First-principles data

PBE+D3(BJ) predicts that hexagonal WMoS₄ (P6̄m2) has a theoretical largest energy gap near the Fermi level of 0.817 eV and a theoretical energy separation between the highest filled and lowest empty states of 0.817 eV. When WMoS4 (alloy, P63/mmc) is measured, the band gap is 1.4 eV (photoluminescence at ambient conditions).